{"formula": "barium monoferrite", "sg": "#5", "xc": "r2SCAN+rVV10", "density [g/cm³]": 4.69, "cohesive energy [eV/atom]": 5.53, "observed": "BaFe2O4 (hexagonal, P63/mmc): density 4.78 g/cm³ (298 K, X-ray)"}
{"formula": "Cr3V16O20", "sg": "C2/m", "xc": "r2SCAN+U", "density [g/cm³]": 5.27, "energy above competing phases [meV/atom]": 73}
{"formula": "LiBO", "sg": "Pnma", "xc": "DFT (PBE)", "density [g/cm³]": 2.61, "cohesive energy [eV/atom]": 4.95, "states at Fermi level [per eV per atom]": 0.01}
{"formula": "MnCu2Zn", "sg": "#123", "xc": "DFT (r2SCAN)", "density [g/cm³]": 8.00, "cohesive energy [eV/atom]": 3.19, "states at Fermi level [per eV per atom]": 0.31}
{"formula": "chromic chloride", "sg": "#12", "xc": "r2SCAN+U+rVV10", "density [g/cm³]": 2.95, "energy above competing phases [meV/atom]": -293, "observed": "CrCl3 (hexagonal): density 2.87 g/cm³ (298 K)"}
{"formula": "thallium(I) metaborate", "sg": "#187", "xc": "DFT (r2SCAN)", "formation energy [eV/atom]": -1.94}
{"formula": "KHPO3F", "sg": "#14", "xc": "r2SCAN+rVV10", "volume [Å³/atom]": 13.1, "observed": "KHPO3F (P21): volume 14.00 Å³/atom (diffraction)"}
{"formula": "PbZnIn2Se4", "sg": "#36", "xc": "hybrid DFT (HSE06)", "computed least direct gap [eV]": 1.45}
{"formula": "ordered Rb0.5Li1.5S", "sg": "#164", "xc": "r2SCAN+rVV10", "formation energy [eV/atom]": -1.42}
{"formula": "Pr2Fe2O3Se2", "sg": "#139", "xc": "PBEsol+DMFT at 600 K, paramagnetic", "remark": "4f moments left out; 4f levels left out", "largest instantaneous local moment along one axis by DMFT [μB]": 3.82, "paramagnet's largest lasting local moment along one axis by DMFT [μB]": 3.8, "gap of the paramagnet by DMFT [eV]": 2.1}
{"formula": "Be2CrO4H", "sg": "P-3m1", "xc": "r2SCAN+rVV10", "density [g/cm³]": 3.73, "energy above competing phases [meV/atom]": 42, "cohesive energy [eV/atom]": 5.62}
{"formula": "Cs2LiP", "sg": "#63", "xc": "DFT (r2SCAN)", "magnetic moment [μB/atom]": 0.00}
{"formula": "CuCo4GaSe6", "sg": "#21", "xc": "DFT (r2SCAN)", "largest atomic moment [μB]": 2.26, "magnetisation [T]": 0.00, "lead of parallel spins over the best other order [meV per magnetic atom]": -152}
{"formula": "LaRhIn2", "sg": "Cmcm", "xc": "DFT (PBEsol)", "volume [Å³/atom]": 22.5, "observed": "volume 22.85 Å³/atom (diffraction)"}
{"formula": "BaZrSiO5", "sg": "#15", "xc": "DFT (r2SCAN)", "volume [Å³/atom]": 14.4}
{"formula": "RbZn4As3", "sg": "R-3m", "xc": "DFT (r2SCAN)", "bulk modulus [GPa]": 48}
{"formula": "RbNaO", "sg": "#129", "xc": "rev-vdW-DF2", "magnetic moment [μB/atom]": 0.00}
{"formula": "YAlC4", "sg": "#141", "xc": "DFT (r2SCAN)", "magnetic moment [μB/atom]": 0.00}
{"formula": "Ba2EuNbO6", "sg": "I4/m", "xc": "DFT (r2SCAN)", "remark": "the magnetic order is undecided", "largest atomic moment [μB]": 5.92, "magnetisation [T]": 0.45, "lead of parallel spins over the best other order [meV per magnetic atom]": 0.0}
{"formula": "diiodine tetroxide", "sg": "#14", "xc": "DFT (r2SCAN)", "formation energy [eV/atom]": -0.19}
{"formula": "tungsten(IV) telluride", "sg": "#62", "xc": "DFT (r2SCAN)", "volume [Å³/atom]": 27.9}
{"formula": "Gd(OH)3", "sg": "P21", "case": "compare: structure", "xc": "DFT-LDA", "volume in LDA [Å³ per atom]": 8.01, "formation energy in LDA [eV per atom]": -2.195, "largest moment on an atom in LDA [μB]": 6.81, "observed": "Gd(OH)3 (P63/m): volume 9.00 Å³/atom (diffraction)"}
{"formula": "BaCd2P2", "sg": "#164", "xc": "r2SCAN+rVV10", "computed least direct gap [eV]": 1.24, "observed": "band gap 1.46 eV (powder, photoluminescence)"}
{"formula": "K2Y3Mn2Te8", "sg": "#164", "xc": "DFT (PBE)", "density [g/cm³]": 4.53, "cohesive energy [eV/atom]": 3.72, "states at Fermi level [per eV per atom]": 0.38}